Calculated properties

We ran GGA-PBEsol on TiGeO₄ (I4̄m2, #119) ((001) plane strained biaxially by -2.4%) and found that its cell length a is 3.613 Å, its cell parameter along the c axis is 9.976 Å, its density ρ is 4.706 g/cm3, its average nearest-neighbor distance ⟨dNN⟩ is 1.878 Å, its minimum first-shell distance around Ti is 1.893 Å and its longest Ti bond length in the first coordination shell is 2.036 Å.
We ran r²SCAN on Al₅N₂PAs₂ (R3m, #160) (under an applied pressure of 4 GPa) and found that its cell length a is 3.565 Å, its cell parameter along the c axis is 44.57 Å, its density ρ is 3.490 g/cm3, its average nearest-neighbor distance ⟨dNN⟩ is 2.104 Å, its minimum first-shell distance around Al is 1.863 Å and its longest Al bond length in the first coordination shell is 2.387 Å.
We ran r²SCAN on SrIn₂O₄ (Pnma, #62) ((010) plane strained biaxially by -2%) and found that its cell length a is 9.652 Å, its lattice constant b is 3.322 Å, its cell parameter along the c axis is 11.31 Å, its density ρ is 6.984 g/cm3, its average nearest-neighbor distance ⟨dNN⟩ is 2.199 Å and its minimum first-shell distance around In is 2.113 Å. In the lab, SrIn2O4 (Pnma) shows a = 9.809, b = 3.265, c = 11.449 Å (diffraction, on the paper's own axes).
When Hf₂Mn₃Fe (R3̄m, #166) (+1% strain applied along the [0001] axis) is calculated with GGA-PBEsol, the cell length a is 4.807 Å, the cell parameter along the c axis is 12.22 Å, the density ρ is 11.76 g/cm3, the average nearest-neighbor distance ⟨dNN⟩ is 2.554 Å, the minimum first-shell distance around Mn is 2.404 Å and the longest Mn bond length in the first coordination shell is 2.465 Å.
When FeAl (Imma, #74) (under an applied pressure of 6 GPa) is calculated with r²SCAN (remark: doubtful: the cells may differ in a second way, such as a distortion that only some of them made, so their differences needn't come from the stated change), the cell length a is 2.877 Å, the lattice constant b is 4.110 Å, the cell parameter along the c axis is 8.325 Å, the density ρ is 5.590 g/cm3, the average nearest-neighbor distance ⟨dNN⟩ is 2.435 Å and the minimum first-shell distance around Fe is 2.353 Å. As measured, FeAl (Pm-3m) at ambient pressure has a density of 5.56 g/cm³.
We ran r²SCAN on MgPtAl5 (P4/mmm) and found that its cell length a is 4.227 Å, its cell parameter along the c axis is 6.756 Å, its density ρ is 4.874 g/cm3 and its average nearest-neighbor distance ⟨dNN⟩ is 2.642 Å.
When wurtzite CdS (P63mc) is calculated with GGA-PBEsol, the cell length a is 4.133 Å, the cell parameter along the c axis is 6.724 Å, the density ρ is 4.824 g/cm3, the average nearest-neighbor distance ⟨dNN⟩ is 2.526 Å and the mean separation ⟨d⟩ between sulfur and its 4 closest neighbors is 2.528 Å. As measured, it has a = 4.136, c = 6.714 Å (hexagonal, 300 K) and a density of 4.82 g/cm³ (hexagonal, 298 K).
When BaSr₂Zn₃O₆ (C2, #5) (under an applied pressure of 3 GPa) is calculated with r²SCAN, the cell length a is 9.946 Å, the lattice constant b is 5.674 Å, the cell parameter along the c axis is 6.479 Å, the density ρ is 5.495 g/cm3, the average nearest-neighbor distance ⟨dNN⟩ is 2.049 Å and the minimum first-shell distance around Zn is 1.895 Å.
When ZnO (P63mc) is calculated with HSE, the cell length a is 3.235 Å, the cell parameter along the c axis is 26.34 Å, the density ρ is 5.662 g/cm3, the average nearest-neighbor distance ⟨dNN⟩ is 1.978 Å, the minimum first-shell distance around Zn is 1.976 Å and the longest Zn bond length in the first coordination shell is 1.981 Å. Measurements on ZnO (zincite, P63mc) find a density of 5.61 g/cm³.
We ran r²SCAN on AlBN₂ (Pmc2₁, #26) and found that its cell length a is 2.825 Å, its lattice constant b is 5.003 Å, its cell parameter along the c axis is 4.554 Å, its density ρ is 3.396 g/cm3, its average nearest-neighbor distance ⟨dNN⟩ is 1.659 Å and its minimum first-shell distance around B is 1.558 Å.
When YScAlN₃ (P3m1, #156) (+0.8% strain applied along the [11̄00] axis) is calculated with r²SCAN, the cell length a is 3.210 Å, the cell parameter along the c axis is 7.752 Å, the density ρ is 4.897 g/cm3, the average nearest-neighbor distance ⟨dNN⟩ is 2.216 Å, the minimum first-shell distance around N is 2.141 Å and the longest N bond length in the first coordination shell is 2.363 Å.
When Pt₃Au₆ZnHg₂ (Cmm2, #35) ((100) plane strained biaxially by -1%) is calculated with r²SCAN, the cell length a is 4.159 Å, the lattice constant b is 12.27 Å, the cell parameter along the c axis is 8.054 Å, the density ρ is 18.05 g/cm3, the average nearest-neighbor distance ⟨dNN⟩ is 2.763 Å and the minimum first-shell distance around Hg is 2.780 Å.
We ran r²SCAN on Nb₄Rh₄Sn₃Sb (P4̄3m, #215) ((111) plane strained biaxially by +1%) and found that its cell length a is 6.190 Å, its density ρ is 8.831 g/cm3, its average nearest-neighbor distance ⟨dNN⟩ is 2.651 Å, its minimum first-shell distance around Sn is 2.679 Å, its longest Sn bond length in the first coordination shell is 2.693 Å and its relative change in the (111) interplanar spacing is -0.956 %.
When V₃C₂N (Immm, #71) ((001) plane strained biaxially by +1.5%) is calculated with r²SCAN, the cell length a is 2.964 Å, the lattice constant b is 4.182 Å, the cell parameter along the c axis is 8.712 Å, the density ρ is 5.870 g/cm3, the average nearest-neighbor distance ⟨dNN⟩ is 2.052 Å and the minimum first-shell distance around C is 2.037 Å.
We ran GGA-PBEsol on GdSnN (P4/nmm) (at 2 GPa) and found that its cell length a is 4.015 Å, its cell parameter along the c axis is 7.595 Å, its density ρ is 7.865 g/cm3, its average nearest-neighbor distance ⟨dNN⟩ is 2.524 Å, its minimum first-shell distance around Sn is 3.117 Å and its longest Sn bond length in the first coordination shell is 3.117 Å.
When KTlSeS (Ima2, #46) (+2.25% strain applied along the [010] axis) is calculated with r²SCAN, the cell length a is 7.016 Å, the lattice constant b is 8.180 Å, the cell parameter along the c axis is 7.941 Å, the density ρ is 5.167 g/cm3, the average nearest-neighbor distance ⟨dNN⟩ is 2.814 Å and the minimum first-shell distance around Tl is 2.585 Å.
We ran r²SCAN on TiCoPdGa (I4̄m2, #119) (under an applied pressure of 4 GPa) and found that its cell length a is 3.865 Å, its cell parameter along the c axis is 7.045 Å, its density ρ is 8.930 g/cm3, its average nearest-neighbor distance ⟨dNN⟩ is 2.615 Å and its mean bond length between the Pd site and its 12 nearest neighbours is 2.654 Å.
We ran r²SCAN on ScInAl2N4 (P-4m2) (at 10 GPa) and found that its cell length a is 3.225 Å, its cell parameter along the c axis is 9.198 Å, its density ρ is 4.683 g/cm3, its average nearest-neighbor distance ⟨dNN⟩ is 1.936 Å, its minimum first-shell distance around In is 2.108 Å and its longest In bond length in the first coordination shell is 2.108 Å.
We ran r²SCAN on Si₂CGe (P6₃mc, #186) ((0001) plane strained biaxially by -1.5%) and found that its cell length a is 3.407 Å, its cell parameter along the c axis is 11.83 Å, its density ρ is 3.930 g/cm3, its average nearest-neighbor distance ⟨dNN⟩ is 2.030 Å, its minimum first-shell distance around Si is 1.914 Å and its longest Si bond length in the first coordination shell is 2.040 Å.
We ran HSE06+D3 on Ca2AsPS6 (R3) (-0.5% biaxial strain in the (0001) plane) and found that its cell length a is 6.534 Å, its cell parameter along the c axis is 20.20 Å, its density ρ is 2.524 g/cm3, its average nearest-neighbor distance ⟨dNN⟩ is 2.236 Å, its minimum first-shell distance around Ca is 2.821 Å and its longest Ca bond length in the first coordination shell is 2.903 Å.
We ran r²SCAN on Cu2O (Cmcm) and found that its cell length a is 3.692 Å, its lattice constant b is 7.213 Å, its cell parameter along the c axis is 5.889 Å, its density ρ is 6.061 g/cm3, its average nearest-neighbor distance ⟨dNN⟩ is 1.856 Å and its mean separation ⟨d⟩ between copper and its 2 closest neighbors is 1.858 Å. Experimentally, Cu2O (cuprite, Pn-3m) has a density of 6106 kg/m³.
When Sc₆AlN₇ (Immm, #71) ((001) plane strained biaxially by +0.8%) is calculated with HSE, the cell length a is 3.152 Å, the lattice constant b is 4.496 Å, the cell parameter along the c axis is 21.82 Å, the density ρ is 4.241 g/cm3, the average nearest-neighbor distance ⟨dNN⟩ is 2.198 Å and the minimum first-shell distance around N is 2.131 Å.
We ran r²SCAN on Pb₂CdS₂Se (P3̄m1, #164) (under an applied pressure of 3 GPa) and found that its cell length a is 4.086 Å, its cell parameter along the c axis is 10.04 Å, its density ρ is 7.662 g/cm3, its average nearest-neighbor distance ⟨dNN⟩ is 2.855 Å, its minimum first-shell distance around Cd is 2.753 Å and its longest Cd bond length in the first coordination shell is 2.753 Å.
We ran r²SCAN on YBiO₂Se (I4mm, #107) and found that its cell length a is 3.843 Å, its cell parameter along the c axis is 12.19 Å, its density ρ is 7.542 g/cm3, its average nearest-neighbor distance ⟨dNN⟩ is 2.443 Å and its mean separation ⟨d⟩ between yttrium and its 4 closest neighbors is 2.277 Å.